Calculated properties

Th2SeI2 (space group R-3m) by rev-vdW-DF2 → formation enthalpy -1.27 eV per atom
GeAs2 (space group Pbam) by r2SCAN+rVV10 → magnetic moment 0.00 μB/atom
ZrCoGe (space group Pnma) by r2SCAN+DMFT at 600 K with a fixed double counting, paramagnetic, with an assumed rate for phonons (remark: with mostly assumed scattering) → electrical resistivity at 600 K from dynamical mean-field theory 126 micro-ohm cm, DMFT Seebeck coefficient at 600 K 12.3 μV K⁻¹
Al2Mo3Si4 (space group C2) by linear response in r2SCAN → dimensionless e-ph coupling constant 0.40
SrIn2Bi2 (space group P63/mmc) by r2SCAN+rVV10 → volume per atom 35.5 Å3/atom
HoAsO4 (space group I41/amd) by r²SCAN → elastic shear modulus 64 GPa, modulus of elasticity 168 GPa
In5AgSe8 (space group P-42m) by r2SCAN+rVV10 → volume per atom 28.2 Å3/atom [experiment: volume 27.86 Å³/atom (diffraction)]
In4Se3 (space group Pnnm) by r2SCAN+rVV10 with the gap of HSE06, with independent particles → largest principal value of the long-wavelength refractive index n_∞ 3.83, Wemple–DiDomenico oscillator energy 1.8 eV
In2Pd2La (space group P21/m) by r²SCAN → volume per atom 23.0 Å3/atom
Bi2TeS2 (space group R3m) by r2SCAN+rVV10 → magnetic moment 0.00 μB/atom
FeMnO3 (space group Ibca) by Boltzmann equation in r2SCAN+U (remark: without scattering by spins) → κ_lat anisotropy (most conductive over least conductive direction) at T = 300 K calculated with r2SCAN+U 1.13, lattice thermal conductivity along the least conductive direction at 300 K (r2SCAN+U) 7.94 W/m-K, average lattice thermal conductivity at 300 K from the Boltzmann transport equation with r2SCAN+U 8.54 W/m-K
CuMn2(PO4)3 (space group P-1) by HSE06 → theoretical minimum direct energy gap 2.33 eV